DFT results

[Stillinger-Weber (force field)] trigonal Cd2SSe (space group P3m1): Hill-averaged shear modulus G_H = 35.97 GPa, Hill-averaged Young's modulus = 89.21 GPa, elastic tensor component C11 = 107.1 GPa, elastic tensor component C12 = 34.41 GPa, elastic tensor component C13 = 30.06 GPa, elastic tensor component C33 = 111.5 GPa
[SevenNet-l3i5 (machine-learned potential)] Pd3Ni3Si2 (space group Pmmm): Hill-averaged shear modulus G_H = 56.70 GPa, Hill-averaged Young's modulus = 154.7 GPa
[PET-MAD-S 1.6 (machine-learned potential)] cubic Zr4C3N (space group Pm-3m): Hill-averaged shear modulus G_H = 161.6 GPa, Hill-averaged Young's modulus = 386.9 GPa, elastic tensor component C11 = 471.4 GPa, elastic tensor component C12 = 83.50 GPa, elastic tensor component C44 = 143.1 GPa, Poisson's ratio (Hill) = 0.197
[MACE-MPA-0+D3(BJ) (machine-learned potential)] tetragonal Li2BaTa2O7 (space group I4/mmm): Hill-averaged shear modulus G_H = 67.13 GPa, Hill-averaged Young's modulus = 167.8 GPa, elastic tensor component C11 = 271.4 GPa, elastic tensor component C12 = 149.5 GPa, elastic tensor component C13 = 72.94 GPa, elastic tensor component C33 = 89.90 GPa
[DFT (PBEsol)] SnSiO4 (space group F-43m): Hill-averaged shear modulus G_H = 22.69 GPa, Hill-averaged Young's modulus = 63.67 GPa, elastic tensor component C11 = 124.3 GPa, elastic tensor component C12 = 101.9 GPa, elastic tensor component C44 = 36.28 GPa
[SevenNet-0 (machine-learned potential)] tetragonal SrPbTi2O6 (space group I4mm): Hill-averaged shear modulus G_H = 41.24 GPa, Hill-averaged Young's modulus = 102.4 GPa, elastic tensor component C11 = 255.9 GPa, elastic tensor component C12 = 69.73 GPa, elastic tensor component C13 = 64.05 GPa, elastic tensor component C33 = 37.10 GPa
[PET-OMAD-S (machine-learned potential)] GaBN2 (space group P3m1): Hill-averaged shear modulus G_H = 128.2 GPa, Hill-averaged Young's modulus = 326.7 GPa, elastic tensor component C11 = 375.1 GPa, elastic tensor component C12 = 175.1 GPa, elastic tensor component C13 = 113.8 GPa, elastic tensor component C33 = 646.1 GPa
[DFT (PBE)] hexagonal La2O3 (space group P-3m1): Hill-averaged shear modulus G_H = 36.78 GPa, Hill-averaged Young's modulus = 99.66 GPa, elastic tensor component C11 = 197.4 GPa, elastic tensor component C12 = 118.5 GPa, elastic tensor component C13 = 78.03 GPa
[MACE-MPA-0 (machine-learned potential)] tetragonal ScYN2 (space group P4/mmm), at the lattice parameters of ScInN2: Hill-averaged shear modulus G_H = 162.6 GPa, Hill-averaged Young's modulus = 395.5 GPa, elastic tensor component C11 = 455.2 GPa, elastic tensor component C12 = 148.8 GPa, elastic tensor component C13 = 106.4 GPa, elastic tensor component C33 = 460.8 GPa
[MACE-MPA-0 (machine-learned potential)] hexagonal Mn2CoNiGe2 (space group P-6m2): Hill-averaged shear modulus G_H = 63.27 GPa, Hill-averaged Young's modulus = 164.1 GPa, elastic tensor component C11 = 279.6 GPa, elastic tensor component C12 = 129.4 GPa, elastic tensor component C13 = 61.95 GPa, elastic tensor component C33 = 189.8 GPa
[PET-OMAD-S (machine-learned potential)] trigonal B3NP2 (space group P3m1): Hill-averaged shear modulus G_H = 144.4 GPa, Hill-averaged Young's modulus = 348.6 GPa, elastic tensor component C11 = 358.6 GPa, elastic tensor component C12 = 127.7 GPa, elastic tensor component C13 = 62.95 GPa, elastic tensor component C33 = 576.0 GPa
[MACE-MPA-0 (machine-learned potential)] trigonal TiSiC2 (space group P3m1): Hill-averaged shear modulus G_H = 63.35 GPa, Hill-averaged Young's modulus = 167.9 GPa, elastic tensor component C11 = 282.1 GPa, elastic tensor component C12 = 152.8 GPa, elastic tensor component C13 = 86.99 GPa, elastic tensor component C33 = 244.2 GPa
[PET-OMat-S (machine-learned potential)] trigonal BaBSiH (space group P3m1): Hill-averaged shear modulus G_H = 54.90 GPa, Hill-averaged Young's modulus = 125.2 GPa, elastic tensor component C11 = 140.8 GPa, elastic tensor component C12 = 5.27 GPa, elastic tensor component C13 = 34.40 GPa, elastic tensor component C33 = 94.01 GPa
[SevenNet-l3i5 (machine-learned potential)] tetragonal CaLaAlO4 (space group I4mm): Hill-averaged shear modulus G_H = 74.08 GPa, Hill-averaged Young's modulus = 191.6 GPa, elastic tensor component C11 = 239.7 GPa, elastic tensor component C12 = 95.53 GPa, elastic tensor component C13 = 128.2 GPa, elastic tensor component C33 = 206.0 GPa
[MACE-MPA-0 (machine-learned potential)] rhombohedral TiAlO3 (space group R3c): Hill-averaged shear modulus G_H = 81.17 GPa, Hill-averaged Young's modulus = 214.1 GPa, elastic tensor component C11 = 354.9 GPa, elastic tensor component C12 = 187.1 GPa, elastic tensor component C13 = 118.8 GPa, elastic tensor component C33 = 260.9 GPa
[PET-OMat-S (machine-learned potential)] cubic LiLu4ScS8 (space group F-43m): Hill-averaged shear modulus G_H = 19.14 GPa, Hill-averaged Young's modulus = 51.71 GPa, elastic tensor component C11 = 76.45 GPa, elastic tensor component C12 = 48.54 GPa, elastic tensor component C44 = 23.65 GPa
[MACE-MPA-0 (machine-learned potential)] monoclinic TaWC (space group C2/m): Hill-averaged shear modulus G_H = 115.7 GPa, Hill-averaged Young's modulus = 307.9 GPa
[PBEsol+D3] indium monophosphide: Hill-averaged shear modulus G_H = 30.82 GPa, Hill-averaged Young's modulus = 80.22 GPa, elastic tensor component C11 = 93.07 GPa, elastic tensor component C12 = 54.43 GPa, elastic tensor component C44 = 42.16 GPa [experiment: shear modulus = 34.3 GPa (isotropic average of measured elastic constants), Young's modulus = 86 GPa, C11 = 102.2 GPa (zinc blende, 300 K), C12 = 57.6 GPa (cubic ZnS structure), C44 = 46 GPa (cubic ZnS structure)]
[DFT (PBEsol)] monoclinic Cd3HgZnSe5 (space group Cm): Hill-averaged shear modulus G_H = 17.09 GPa, Hill-averaged Young's modulus = 46.35 GPa, Poisson's ratio (Hill) = 0.356, polycrystalline P-wave velocity = 3.531 km s⁻¹, polycrystalline transverse sound velocity = 1.669 km s⁻¹
[SevenNet-l3i5 (machine-learned potential)] Ta2NbPAs2 (space group Pm): Hill-averaged shear modulus G_H = 33.99 GPa, Hill-averaged Young's modulus = 94.17 GPa, Poisson's ratio (Hill) = 0.385, polycrystalline P-wave velocity = 4.352 km s⁻¹, polycrystalline transverse sound velocity = 1.881 km s⁻¹, elastic Debye temperature θ_D = 240.0 K
[SevenNet-0 (machine-learned potential)] tetragonal LuIn2Ga (space group P4/mmm): Hill-averaged shear modulus G_H = 11.11 GPa, Hill-averaged Young's modulus = 31.16 GPa, elastic tensor component C11 = 68.25 GPa, elastic tensor component C12 = 47.30 GPa, elastic tensor component C13 = 50.30 GPa, elastic tensor component C33 = 53.53 GPa
[PET-OMat-S (machine-learned potential)] monoclinic HfSn2N4 (space group Pm): Hill-averaged shear modulus G_H = 39.13 GPa, Hill-averaged Young's modulus = 102.6 GPa, Poisson's ratio (Hill) = 0.311, polycrystalline P-wave velocity = 4.606 km s⁻¹, polycrystalline transverse sound velocity = 2.411 km s⁻¹, elastic Debye temperature θ_D = 314.6 K
[MACE-MPA-0+D3(BJ) (machine-learned potential)] monoclinic Bi5Sb3Se12 (space group Pm): Hill-averaged shear modulus G_H = 13.75 GPa, Hill-averaged Young's modulus = 36.37 GPa, Poisson's ratio (Hill) = 0.323, polycrystalline P-wave velocity = 2.728 km s⁻¹, polycrystalline transverse sound velocity = 1.395 km s⁻¹, elastic Debye temperature θ_D = 153.7 K
[MACE-MPA-0 (machine-learned potential)] Sr2ZrSnO6 (space group P4/m): Hill-averaged shear modulus G_H = 83.43 GPa, Hill-averaged Young's modulus = 208.8 GPa, elastic tensor component C11 = 225.1 GPa, elastic tensor component C12 = 88.51 GPa, elastic tensor component C13 = 86.90 GPa, elastic tensor component C33 = 292.8 GPa